Simulation summary

MgZrN2 (space group R-3m, No. 166)
functional: DFT-PBEsol
lowest q = 0 optical phonon frequency ν_opt (minus sign if imaginary): 169.4 cm⁻¹
mean clamped-ion dielectric constant: 8.826
orientation-averaged phonon thermal conductivity at 300 K: 17.15 W/mK
basal-plane (⊥ c) lattice thermal conductivity at T = 300 K: 19.79 W/mK
lattice thermal conductivity parallel to c (300 K): 11.87 W/mK
isotopically pure lattice thermal conductivity κ_pure at 300 K, averaged over x, y and z: 17.84 W/mK

MoSiGe (space group P3212, No. 153), under biaxial strain of +1.5% in the (0001) plane
functional: rev-vdW-DF2
lowest q = 0 optical phonon frequency ν_opt (minus sign if imaginary): 138.2 cm⁻¹

luzonite (Cu3AsS4)
functional: PET-OMAD-S (machine-learned potential)
lowest q = 0 optical phonon frequency ν_opt (minus sign if imaginary): 72.82 cm⁻¹
orientation-averaged phonon thermal conductivity at 300 K: 6.164 W/mK
basal-plane (⊥ c) lattice thermal conductivity at T = 300 K: 6.415 W/mK
lattice thermal conductivity parallel to c (300 K): 5.662 W/mK
isotopically pure lattice thermal conductivity κ_pure at 300 K, averaged over x, y and z: 6.212 W/mK
experimental value: Cu3AsS4 (Pmn21): thermal conductivity 3.02 W/(m K) (300 K); Cu3AsS4 (enargite, Pmn21): thermal conductivity 3.02 W/(m K); Cu3AsS4 (phase not stated): thermal conductivity 3.02 W/(m K) (300 K)

CoPtF6 (space group R-3, No. 148), biaxially strained by +1.6% in the (10-10) plane, cell otherwise fixed
functional: DFT-r2SCAN
lowest q = 0 optical phonon frequency ν_opt (minus sign if imaginary): 134.2 cm⁻¹

Sc2InYN4 (space group P4mm, No. 99)
functional: PET-MAD-S 1.6 (machine-learned potential)
lowest q = 0 optical phonon frequency ν_opt (minus sign if imaginary): 113.8 cm⁻¹

Al3InSe4 (space group Pm-3m, No. 221), uniaxial [110] strain of -0.8%
functional: DFT-r2SCAN
lowest q = 0 optical phonon frequency ν_opt (minus sign if imaginary): 28.35 cm⁻¹

YGaF6 (space group Fm-3m), +2% biaxial strain in the (001) plane, other dimensions held
functional: DFT-PBEsol
lowest q = 0 optical phonon frequency ν_opt (minus sign if imaginary): 58.37 cm⁻¹
mean clamped-ion dielectric constant: 2.067
polarization-averaged long-wavelength refractive index: 1.438
double refraction (n_e − n_o): -0.004

TiO2 (space group I-4, No. 82), at the lattice parameters of GeO2
functional: DFT-r2SCAN
lowest q = 0 optical phonon frequency ν_opt (minus sign if imaginary): 43.48 cm⁻¹

As4O7 (space group P-1)
functional: DFT-HSE06
lowest q = 0 optical phonon frequency ν_opt (minus sign if imaginary): 39.73 cm⁻¹

K3F2Br (space group Immm, No. 71)
functional: DFT-PBEsol
lowest q = 0 optical phonon frequency ν_opt (minus sign if imaginary): 48.81 cm⁻¹
mean clamped-ion dielectric constant: 2.262
polarization-averaged long-wavelength refractive index: 1.504

Li2CrOF5 (space group Cm, No. 8)
functional: PET-OMat-S (machine-learned potential)
lowest q = 0 optical phonon frequency ν_opt (minus sign if imaginary): 99.49 cm⁻¹

NiPtAl2 (space group P4/mmm, No. 123), at the lattice parameters of RuPtAl2
functional: optPBE-vdW
lowest q = 0 optical phonon frequency ν_opt (minus sign if imaginary): 80.98 cm⁻¹

Ga4Al2P3As3 (space group P-4m2, No. 115), uniaxial [100] strain of +1.5%
functional: DFT-r2SCAN
lowest q = 0 optical phonon frequency ν_opt (minus sign if imaginary): 61.73 cm⁻¹
mean clamped-ion dielectric constant: 9.462
polarization-averaged long-wavelength refractive index: 3.076

SrAu4Sb (space group F-43m, No. 216)
functional: PET-OMat-S (machine-learned potential)
lowest q = 0 optical phonon frequency ν_opt (minus sign if imaginary): 24.72 cm⁻¹

Rh2AuZn3 (space group Cmmm, No. 65)
functional: DFT-r2SCAN
lowest q = 0 optical phonon frequency ν_opt (minus sign if imaginary): 78.07 cm⁻¹

Ti3Mo3Ge2Si (space group P-62m, No. 189), uniaxial [0001] strain of +2%
functional: DFT-r2SCAN
lowest q = 0 optical phonon frequency ν_opt (minus sign if imaginary): 118.7 cm⁻¹

Si5C (space group P3m1), -1.6% biaxial strain in the (0001) plane
functional: DFT-PBEsol
lowest q = 0 optical phonon frequency ν_opt (minus sign if imaginary): 94.09 cm⁻¹

TiPt2Se5Te (space group Cm), on the lattice of ZrPt2Se5Te
functional: r2SCAN+D3(BJ)
lowest q = 0 optical phonon frequency ν_opt (minus sign if imaginary): 21.86 cm⁻¹

Ta2Cu (space group I4/mmm, No. 139), at the lattice parameters of Ta2Pt
functional: DFT-PBEsol
lowest q = 0 optical phonon frequency ν_opt (minus sign if imaginary): 86.61 cm⁻¹

Sn6Si3Ge (space group R3m, No. 160), external pressure of 1.5 GPa
functional: PET-OMAD-S (machine-learned potential)
lowest q = 0 optical phonon frequency ν_opt (minus sign if imaginary): 22.05 cm⁻¹

GaSnSb (space group P-3m1, No. 164), +3% strain along the [1-100] axis, no transverse cell relaxation
functional: DFT-PBEsol
lowest q = 0 optical phonon frequency ν_opt (minus sign if imaginary): 29.90 cm⁻¹

LaYBi2 (space group R-3m, No. 166), under biaxial strain of +0.5% in the (10-10) plane
functional: DFT-PBEsol
lowest q = 0 optical phonon frequency ν_opt (minus sign if imaginary): 83.62 cm⁻¹

CsHS (space group P21/m, No. 11)
functional: DFT-PBEsol
lowest q = 0 optical phonon frequency ν_opt (minus sign if imaginary): 14.37 cm⁻¹
mean clamped-ion dielectric constant: 2.985
polarization-averaged long-wavelength refractive index: 1.728

CoCuIn2 (space group Imm2, No. 44)
functional: DFT-r2SCAN
remark: doubtful
lowest q = 0 optical phonon frequency ν_opt (minus sign if imaginary): 25.90 cm⁻¹

Pb2SeTe (space group R-3m), +3% biaxial strain in the (0001) plane
functional: CHGNet 0.3.0 (machine-learned potential)
lowest q = 0 optical phonon frequency ν_opt (minus sign if imaginary): 13.98 cm⁻¹

Ga3Al2AsSb4 (space group Imm2, No. 44), uniaxial [010] strain of +1.5%
functional: DFT-HSE06
lowest q = 0 optical phonon frequency ν_opt (minus sign if imaginary): 49.66 cm⁻¹

MgTlO6I (space group P312, No. 149), external pressure of 16 GPa
functional: DFT-PBEsol
lowest q = 0 optical phonon frequency ν_opt (minus sign if imaginary): 57.58 cm⁻¹

Y2CuGa3 (space group Cm, No. 8)
functional: DFT-PBEsol
lowest q = 0 optical phonon frequency ν_opt (minus sign if imaginary): 62.09 cm⁻¹
λ_ep: 0.610
average distance an electron travels between collisions at 300 K: 3.849 nm

CsLaIn2I6 (space group R3, No. 146)
functional: PET-OMAD-S+D3(BJ) (machine-learned potential)
lowest q = 0 optical phonon frequency ν_opt (minus sign if imaginary): 18.12 cm⁻¹

hexagonal WC (space group P-6m2), +2.25% shear strain between [0001] and [11-20]
functional: DFT-HSE06
lowest q = 0 optical phonon frequency ν_opt (minus sign if imaginary): 577.5 cm⁻¹

Mg2SnPbS2Se2 (space group Cm), +2% uniaxial strain along [001]
functional: DFT-PBEsol
lowest q = 0 optical phonon frequency ν_opt (minus sign if imaginary): 55.51 cm⁻¹

TaPdCu (space group P-6m2)
functional: DFT-PBEsol
lowest q = 0 optical phonon frequency ν_opt (minus sign if imaginary): 71.94 cm⁻¹
ρ_ab (phonon-limited, 300 K): 25.50 μΩ·cm
ρ_c (phonon-limited, 300 K): 20.14 μΩ·cm
λ_ep: 0.710
average distance an electron travels between collisions at 300 K: 3.999 nm